{"compound": "orthorhombic Sr2IrAuIn4", "space_group": "Amm2, No. 38", "system": "neutral gold on the iridium site, pure-element reservoirs, 32-atom supercell", "method": "DFT (r2SCAN)", "formation energy [eV]": -0.5}
{"compound": "orthorhombic VRh2", "space_group": "Pnma, No. 62", "method": "PET-OMat-S (machine-learned potential)", "shear modulus (Hill average) [GPa]": 69.49, "Young's modulus (Hill average) [GPa]": 189.2, "Poisson's ratio (Hill average)": 0.362, "longitudinal speed of sound in a polycrystal [km/s]": 5.599, "transverse speed of sound in a polycrystal [km/s]": 2.606, "elastic Debye temperature [K]": 363.5}
{"compound": "Ag7Al", "space_group": "C2/m", "system": "neutral Al-on-Ag antisite (next to 12 Ag), 32-atom cell", "method": "BEEF-vdW", "density of states within about 0.4 eV of the Fermi level [states/eV per atom]": 0.288}
{"compound": "orthorhombic KBa4Bi3O", "space_group": "Fmmm, No. 69", "system": "yttrium substitutional on barium, substituted fraction x = 1/16", "method": "hybrid DFT (HSE06)", "theoretical widest gap near the Fermi level [eV]": 0.885}
{"compound": "tetragonal Ta3WMn2 (110)", "space_group": "P4/mmm, No. 123", "system": "d_slab = 8.7 Å", "method": "DFT (PBEsol)", "work function [eV]": 4.8}
{"compound": "rhombohedral CuGePSe (11-20)", "space_group": "R3m, No. 160", "system": "d_slab = 9.6 Å", "method": "DFT (r2SCAN)", "mean distance to the nearest neighbour [Å]": 2.284, "distance between the film's outermost nuclei [Å]": 8.467, "shortest distance between two atoms [Å]": 2.206}
{"compound": "rhombohedral MgSc2Pd4Sn (11-20)", "space_group": "R-3m, No. 166", "system": "d_slab = 9.1 Å", "method": "hybrid DFT (HSE06)", "density of states within about 0.2 eV of the Fermi level [states/eV per atom]": 0.365}
{"compound": "trigonal CsHgTlCl6 (11-20)", "space_group": "P312, No. 149", "system": "d_slab = 13.7 Å", "method": "DFT (r2SCAN)", "theoretical band gap [eV]": 2.8}
{"compound": "hexagonal BaMoO3", "space_group": "P63/mmc, No. 194", "system": "neutral oxygen vacancy (site 1 of 2), supercell of 40 atoms", "method": "optPBE-vdW", "density of states within about 0.4 eV of the Fermi level [states/eV per atom]": 0.450}
{"compound": "monoclinic Pd2Au8Al (100)", "space_group": "C2/m, No. 12", "system": "d_slab = 6.9 Å", "method": "DFT (r2SCAN)", "work function [eV]": 4.9}
{"compound": "Tl2Cu2SnSe4", "space_group": "Fmm2", "method": "SOGGA", "remark": "doubtful: it includes the strain energy of another functional's geometry", "formation energy [eV/atom]": -0.2}
{"compound": "orthorhombic V13Pd3", "space_group": "Amm2, No. 38", "system": "neutral vanadium vacancy (site 3 of 7), in the palladium-rich limit, using a cell of 32 atoms", "method": "DFT (PBEsol)", "formation energy [eV]": 2.8}
{"compound": "Bi2SbGaTe6", "system": "isolated sheet", "method": "DFT (r2SCAN)", "ionization potential [eV]": 5.2}
{"compound": "beta1-Ni3Si", "system": "manganese substitutional on silicon, substituted fraction x = 1/8", "method": "MACE-MPA-0 (machine-learned potential)", "substitution energy [eV]": 1.3}
{"compound": "GdAlO3 perovskite", "system": "cadmium substitutional on aluminum, substituted fraction x = 1/8", "lab value": "undoped GdAlO3 (Pnma): optical gap = 7.08 eV (host exciton energy)", "method": "r2SCAN0", "theoretical widest gap near the Fermi level [eV]": 5.715, "net spin moment of the cell [μB]": 57, "largest spin moment on one atom [μB]": 6.961}
{"compound": "SrV2O6", "space_group": "C2/m", "system": "(110) surface, 13.4 Å film", "method": "hybrid DFT (HSE06)", "remark": "doubtful: the cells may differ in a second way, such as a distortion that only some of them made, so their differences needn't come from the stated change", "ionization potential [eV]": 7.6}
{"compound": "monoclinic Ni2Ge3O8 (110)", "space_group": "C2/m, No. 12", "system": "d_slab = 4.9 Å", "method": "HSE03", "magnetic moment [μB/atom]": 0.3}
{"compound": "PuAs", "space_group": "Fm-3m", "lab value": "ordered moment = 0.58 μB (for Pu)", "method": "PBEsol+SOC", "density of states within about 0.4 eV of the Fermi level [states/eV per atom]": 2.539, "largest spin moment on one atom [μB]": 4.495, "largest orbital moment on one atom, in size [μB]": 2.921}
{"compound": "tetragonal TlIO4 (100)", "space_group": "I41/a, No. 88", "system": "d_slab = 8.8 Å", "method": "DFT (LDA)", "ionization potential [eV]": 7.2}
{"compound": "hexagonal Sc6NiGa2", "space_group": "P-62m, No. 189", "system": "neutral gallium vacancy, supercell of 27 atoms", "method": "DFT (r2SCAN)", "mean outward shift of the defect site's first shell of neighbours [Å]": -0.042, "largest shift of a host atom [Å]": 0.278}
{"compound": "orthorhombic Ca3Al2Si2 (010)", "space_group": "Immm, No. 71", "system": "d_slab = 11.1 Å", "method": "HSE12", "work function [eV]": 3.4}
{"compound": "monoclinic InAl5As6", "space_group": "C2, No. 5", "system": "neutral indium vacancy, supercell of 48 atoms", "method": "TM", "theoretical widest gap near the Fermi level [eV]": 1.017, "theoretical gap between filled and empty levels [eV]": 0.146}
{"compound": "MgCuVO4", "space_group": "Cmcm", "system": "Cl substituting for O (4-fold site), 1 in 16", "method": "hybrid DFT (HSE06)", "substitution energy [eV]": 2.3}
{"compound": "monoclinic YNi3", "space_group": "C2/m, No. 12", "system": "tantalum substitutional on yttrium (16-fold site), substituted fraction x = 1/9", "method": "DFT (r2SCAN)", "density of states within about 0.4 eV of the Fermi level [states/eV per atom]": 0.832, "spin polarisation near the Fermi level [%]": -27.83, "largest spin moment on one atom [μB]": 0.336}